Computed values

orthorhombic Al1 C1 Zr3 (Cmcm), dilute Mo dopant by r2SCAN meta-GGA => solution energy of Mo 0.79 eV, solution energy of Mo referenced to its chemical potential at saturation 0.97 eV, ΔV per Mo atom -3.1 Å^3
orthorhombic yttrium orthoferrite by r2SCAN+U (on a learned potential's structures, which DFT didn't relax again where its forces were small, with any size correction from that potential's own relaxations) => oxygen vacancy migration energy for three-dimensional diffusion 0.79 eV
cubic La1 Na3 O3 (Pm-3m), (210) slab by r2SCAN+rVV10 => surface energy 0.91 J/m^2
triclinic InPO$_4$·H$_2$O (P-1) by HSE06 hybrid DFT => calculated E$_g$^dir 5.67 eV, calculated E$_{gap}$ with SO coupling 5.53 eV, crystallographic density D$_x$ 4.01 g/cm^3, formation energy ΔE$_{cp}$ relative to the most competing phases 2 meV per atom; vs expt.: density = 4.088 g/cm³ (triclinic, calculated from X-ray cell)
tetragonal thallium gallium telluride (TlGaTe$_2$) (I4/mcm), start: r²SCAN by G0W0 from r2SCAN => minimum direct band gap E$_g$ (G0W0 on r2SCAN) 1.27 eV, r2SCAN-based G0W0 direct–fundamental gap difference 0.03 eV
Mo2O4(P2O7) (Pnma) by r2SCAN+U => calculated band-gap energy 3.21 eV
orthorhombic disilver trioxide (Ag$_2$O$_3$) (Fdd2) by r2SCANh => formation energy 0.07 eV atom⁻¹; vs expt.: formation enthalpy = 33.9 kJ/mol (298 K)
Ag2GaBSe4 (I-4), (102) surface by r2SCAN meta-GGA => surface energy 0.33 J/m^2
LaMg4Ir (P-62m) by r2SCAN meta-GGA => formation energy -0.29 eV atom⁻¹
tetragonal Co1 Pt4 (I4/mmm), (105) slab by r2SCAN meta-GGA => surface energy 1.70 J/m^2
cubic Hf7 Pd16 Rh1 Sn8 (Fm-3m) by r2SCAN meta-GGA => volume 17.4 Å³ per atom
orthorhombic Ge1 In1 Li1 O4 (Pnma), (010) slab by r2SCAN meta-GGA (remark: may be polar) => surface energy 1.34 J/m^2
orthorhombic B2 Nb1 Ni2 (Pmmn), (111) slab by r2SCAN meta-GGA => vacuum work function 4.62 eV
orthorhombic Cu1 Sn6 Sr2 (Amm2) by r2SCAN meta-GGA => net magnetic moment μ 0.00 μB per atom
O3-sodium ferrite by r2SCAN+U => free energy of adsorption ΔG$_{ads}$ of OH 1.40 eV, O₂ evolution overvoltage 0.79 V, ΔG(OH* → O*) 2.02 eV
tetragonal Al2 Mn1 Si1 (P4$_2$/mnm) by r2SCAN meta-GGA => formation energy -0.16 eV atom⁻¹
monoclinic Ca7 Ni1 Sc16 Se32 (C2/m) by HSEsol (remark: the magnetic order is undecided) => net magnetic moment μ 0.04 μB per atom
monoclinic In1 Nb3 O9 (P2$_1$) by the study of doping limits (r2SCAN+rVV10, against HSE06's band edges) => n-type Fermi-level pinning position below the conduction band edge 0.08 eV, E$_F$ − E$_V$ at the p-type doping limit 2.35 eV
tetragonal As1 Er1 O1 Zn1 (P4/nmm) by HSE06 hybrid DFT (remark: 4f moments left out) => net magnetic moment μ 0.00 μB per atom
monoclinic Fe7 Ge3 (C2/m) by r2SCAN meta-GGA => minimum site-exchange energy of two unlike atoms 0.65 eV
hexagonal Hf1 O9 Rb2 Si3 (P6$_3$/m) by r2SCAN+rVV10 => net magnetic moment μ 0.00 μB per atom
rhombohedral O12 U1 Y6 (R-3) by HSE06 hybrid DFT => calculated E$_g$^dir 3.80 eV
monoclinic Pb5 Te7 (C2/m), (11-1) slab by r2SCAN+rVV10 (remark: perhaps lowered by a distortion) => surface energy 0.25 J/m^2
triclinic Ni9 O10 Zn1 (P-1), (2-21) slab by r2SCAN+U => ionization energy 5.15 eV
L10 iron palladium (P4/mmm) by r2SCAN meta-GGA => G 73 GPa, elastic modulus 193 GPa
triclinic Al4 Fe3 Mn2 (P1) by r2SCAN meta-GGA => volume 13.2 Å³ per atom
monoclinic Te7 Y5 (C2/m) by r2SCAN+rVV10 => elongation of the Wulff shape 1, flatness of the Wulff polyhedron 1.13, area fraction of the dominant facet family in the Wulff shape 44 %, average surface energy of the equilibrium crystal shape 0.58 J/m^2, nanoparticle formation energy (size 5 nm) -1.494 eV atom⁻¹, sphericity of the Wulff shape 0.89
Hg8Cd7TiO16 (C2/m), (20-1) surface by r2SCAN meta-GGA (remark: may be polar) => surface energy 0.50 J/m^2
BaPd2P4 (I4/mmm) by r2SCAN meta-GGA => G 36 GPa, elastic modulus 97 GPa
orthorhombic Ag1 La2 Ni2 (Cmmm), (041) slab, treated as non-magnetic by r2SCAN+rVV10 => surface energy 1.06 J/m^2
hexagonal Nb2 O9 Sr4 (P6$_3$/m) by HSE06 hybrid DFT => calculated E$_g$^dir 5.52 eV
CeSiO4 (I41/amd) by HSE06 hybrid DFT => volume 12.5 Å³ per atom; vs expt.: volume = 12.49 Å³/atom (diffraction)